{"compound": "CoFe", "space_group": "#65", "system": "uniaxially strained by +0.5% along [001]", "measured": "unstrained CoFe (Pm-3m): volume 11.66 Å³/atom (diffraction)", "method": "SCAN", "mean atomic volume [Å³ per atom]": 11.2}
{"compound": "IrO2", "space_group": "P42/mnm", "system": "+1.5% biaxial strain in the (001) plane", "measured": "unstrained IrO2 (P42/mnm): volume 10.68 Å³/atom (diffraction)", "method": "SCAN", "mean atomic volume [Å³ per atom]": 10.8}
{"compound": "C6Li", "space_group": "#191", "method": "rSCAN", "density of states N(E) averaged over approximately E_F ± 0.2 eV [states/eV per atom]": 0.151}
{"compound": "ordered Ba0.5Ca0.5TiO3", "space_group": "#160", "method": "GGA-PBEsol", "formation enthalpy [eV atom⁻¹]": -3.20}
{"compound": "KO3Ta", "space_group": "#62", "measured": "KO3Ta (perovskite): band gap 3.5 eV (indirect)", "method": "HSE06@PBE", "calculated E_g [eV]": 3.52}
{"compound": "WGe2SiO8", "space_group": "Immm", "system": "+1.2% biaxial strain in the (001) plane", "method": "LDA", "density of states N(E) averaged over approximately E_F ± 0.4 eV [states/eV per atom]": 0.216, "elastic strain energy [meV per atom]": 4.867, "mean biaxial stress (tension positive) [GPa]": 6.615}
{"compound": "ordered Mg0.2Zn0.8S", "space_group": "#160", "system": "-1.5% isotropic strain within the (0001) plane", "method": "PBE0", "calculated E_g [eV]": 4.07}
{"compound": "Ag5Sr", "space_group": "#191", "method": "AM05", "formation enthalpy [eV atom⁻¹]": -0.18}
{"compound": "N3Sc2Y", "space_group": "#71", "method": "GGA-PBE", "remark": "doubtful: it includes the strain energy of another functional's geometry", "formation enthalpy [eV atom⁻¹]": -1.80}
{"compound": "Nb5WC3B3", "space_group": "P3m1", "system": "at 7.5 GPa", "method": "SCAN", "density of states N(E) averaged over approximately E_F ± 0.4 eV [states/eV per atom]": 0.406}
{"compound": "Al2Rh", "space_group": "#123", "method": "GGA-PBEsol", "mean atomic volume [Å³ per atom]": 16.6}
{"compound": "O5SbTa", "space_group": "#51", "system": "under 8 GPa pressure", "method": "GGA-PBEsol", "mass density [g/cm³]": 6.852, "mean nearest-neighbour (NN) spacing [Å]": 1.912, "average of the 6 shortest interatomic distances from the Sb site [Å]": 1.958}
{"compound": "ordered Sc0.5Ga0.5N", "space_group": "#164", "method": "GGA-PBEsol", "mass density [g/cm³]": 5.759, "mean nearest-neighbour (NN) spacing [Å]": 2.167, "lattice parameter a [Å]": 3.086, "unit cell dimension c [Å]": 14.97, "average of the 6 shortest interatomic distances from the Ga site [Å]": 2.148}
{"compound": "SSb2Se2", "space_group": "#156", "system": "under 3 GPa pressure", "method": "PBE+D3(BJ)", "mean atomic volume [Å³ per atom]": 24.4}
{"compound": "Lu2SSe2", "space_group": "#187", "system": "lattice parameters set to Y2SSe2 values", "method": "GGA-PBE", "mean nearest-neighbour (NN) spacing [Å]": 2.775, "Lu-site bond distance averaged over the first neighbor shell [Å]": 2.843}
{"compound": "MnO3V", "space_group": "#161", "method": "r²SCAN", "unit cell dimension c [Å]": 13.68, "mass density [g/cm³]": 5.014, "mean nearest-neighbour (NN) spacing [Å]": 1.935}